Simulation summary

HSE12 gives the (100) surface of ZrTiSn (P4/nmm) (9.9 Å film) (remark: doubtful: it includes the strain energy of another functional's geometry) an E_surf of 2.02 J/m^2.
r²SCAN predicts that the (111) surface of CaTl3 (Pm-3m) (5.5 Å film) has a nearest-neighbor distance averaged over all atoms of 3.276 Å, a z_max − z_min of the slab's atomic positions of 2.887 Å and a separation of the closest pair of atoms of 3.251 Å.
HSE predicts that Pd15CaTa16 (I4mm) has an electronic density of states near the Fermi level (within about 0.4 eV) of 0.535 states/eV per atom.
SCAN gives a neutral Si vacancy defect (site 11 of 15) in ordered Sn0.0625Si0.9375 (Cm) (48-atom cell) (remark: doubtful: the moment doesn't fit the electron count, so bands are partly filled on this k-mesh) a calculated electronic gap between occupied and empty levels of 0.000 eV.
HISS gives RbSbF3Br (P-1) a calculated minimum direct band gap of 5.407 eV.
PBEsol+SOC gives a RuCeAsO(101) slab (P4/nmm) (3.6 Å film) a magnetization M of 0.00 μB/atom.
r²SCAN gives a (111) thin film of Ni6Pd2N (about 8 Å thick (on the ordered crystal's own axes), with Co for the outermost Ni) a magnetization M of 0.84 μB/atom.
GGA-PBEsol predicts that a neutral F vacancy defect (next to 1 Ag, 1 Bi and 1 Sr) in BiAg2SrF8 (P-1) (36-atom cell) (remark: doubtful: the average over energy may be far from the value at the Fermi level itself, and can even change the other way) has an electronic density of states near the Fermi level (within about 0.4 eV) of 0.509 states/eV per atom.
HSE gives the (100) surface of Pd5Sn (C2/m) (16.5 Å film) a calculated band gap of 0.00 eV.
vdW-DF2 gives a La dopant on a Ti site (6-fold site) in epsilon-TiO (1 in 18) (remark: doubtful: it includes the strain energy of another functional's geometry) a ΔE_sub of 1.79 eV.
r²SCAN predicts that a Pb dopant on a Sb site in GaHf5Sb3 (P6_3/mcm) (1 in 12) has a cell parameter a of 8.593 Å, a lattice constant c of 5.770 Å, an average distance from the impurity site to the 13 nearest atoms of 3.190 Å and a volumetric strain based on volume per atom of 0.403 %.
HSE gives GaPd6Ba2As (R-3m) (remark: doubtful: it includes the strain energy of another functional's geometry) a heat of formation of -0.85 eV/atom.
GGA-PBEsol predicts that a GaScO3(10-10) slab (P6_3/mmc) (11.4 Å film) has an E_surf of 0.88 J/m^2.
BEEF-vdW predicts that a NiFe4(10-11) slab (R-3m) (8.4 Å film) has an electronic density of states near the Fermi level (within about 0.2 eV) of 1.111 states/eV per atom, a DOS spin polarization near E_F of -72.96 % and a maximum local spin moment of 2.877 μB.
GGA-PBEsol gives In substituting for Sn in BaSnO3 (P4/mmm) (under -3% of biaxial strain in the (001) plane, 16.7% In) a cell parameter a of 4.001 Å, a lattice constant c of 4.254 Å, an average distance from the impurity site to the 6 nearest atoms of 2.100 Å and a volumetric strain based on volume per atom of 1.130 %.
Measurements on SrO (Fm-3m) find a smallest direct gap of 5.79 eV (at X, at an unstated temperature, by optical measurements, on a single crystal). r²SCAN predicts that a SrO(10-11) slab (P6_3/mmc) (9.0 Å film) has a calculated minimum direct band gap of 2.234 eV.
r²SCAN gives Cu16Au15V (I4/mmm) a cell parameter a of 8.112 Å and a lattice constant c of 14.07 Å.
r²SCAN gives a P dopant on a Se site (next to 1 Mn and 2 Pt) in a sheet of Pt2MnSe6 (1 in 18) (remark: doubtful) a conduction band minimum below the vacuum level of 5.26 eV.
r²SCAN+D3(BJ) gives a Cl dopant on a Br site in vacancy-ordered double perovskite Cs2TeBr6 (1 in 24) a ΔE_sub of -0.21 eV.
GGA-PBEsol predicts that Ga on a lattice site in Cr (Im-3m) (1 in 32) has a ΔE_sub of 0.02 eV.
r²SCAN predicts that a Ni5Pt2Fe2(001) slab (C2/m) (6.2 Å film) has an electronic density of states near the Fermi level (within about 0.2 eV) of 0.889 states/eV per atom, a DOS spin polarization near E_F of -69.12 % and a maximum local spin moment of 3.269 μB.
r²SCAN predicts that Ni substituting for Co (6-fold site) in Hf4Co7Ge6 (Im-3m) (7.14% Ni) has an electronic density of states near the Fermi level (within about 0.4 eV) of 0.512 states/eV per atom.
WC gives Pb substituting for Sn in SnS2 (I41/amd) (1 in 8) (remark: doubtful: it includes the strain energy of another functional's geometry) a ΔE_sub of 1.30 eV.
r²SCAN+D3(BJ)-ATM predicts that a Ra2AsI(11-20) slab (R-3m) (9.8 Å film) has a VBM depth below vacuum of 2.99 eV.
MACE-MPA-0 (machine-learned potential) gives a neutral Zr-on-Pd antisite defect (site 2 of 2) in Pd3Zr (I4/mmm) (32-atom cell, Zr-rich) a ΔE_f of -0.18 eV.
PBEsol+D3(BJ) gives a Cu dopant on a Ga site in chalcopyrite GaAgSe2 (1 in 8) a calculated electronic gap between occupied and empty levels of 0.000 eV.
GGA-PBEsol predicts that a neutral Ga vacancy defect (site 6 of 6) in AlGa6As4Sb3 (Cm) (42-atom cell) has an avg. 1NN radial relaxation around the defect (+ outward, − inward) of -0.296 Å and a max. displacement of host atoms of 0.711 Å.
MACE-MPA-0 (machine-learned potential) predicts that Sr3CaRh2Ag2N2 (Fmmm) has a B_0 of 51 GPa.
HSE gives a two-dimensional structure of ordered In0.5Ga0.5Te a VBM depth below vacuum of 5.74 eV.
r²SCAN gives a neutral Y vacancy defect (5-fold site) in Y8NSe3S3 (R-3m) (30-atom cell) an avg. 1NN radial relaxation around the defect (+ outward, − inward) of 0.032 Å and a max. displacement of host atoms of 0.320 Å.
GGA-PBEsol gives a GaZnAgTe3(010) slab (Cm) (8.7 Å film) a VBM depth below vacuum of 5.08 eV.
HSE predicts that a Mo4Ta5(110) slab (I4/mmm) (13.6 Å film) has a work function φ of 4.84 eV.